Simulation summary

crystal  space group  method  atomic volume [Å3/atom]  measured
GaCuOS  P2₁/c  GGA-PBEsol  16.6  -
Ru₃W  I4/mmm  MACE-MPA-0 (machine-learned potential)  14.5  -
TiAgIn  C2/m  PET-OMat-S (machine-learned potential)  19.0  -
Zr₃HfSe₈  R-3m  rev-vdW-DF2  25.9  -
A15 trichromium silicide  -  GGA-PBEsol  11.1  volume = 11.81 Å³/atom (diffraction)
PdAl3  Pnma  r²SCAN  16.2  -
lanthanum fluorosulfide  P-6m2  HSE  19.8  LaSF (P4/nmm): volume = 19.09 Å³/atom (diffraction)
tin dioxide  P6₃22  GGA-PBEsol  23.8  SnO2 (P42/mnm): volume = 11.92 Å³/atom (diffraction)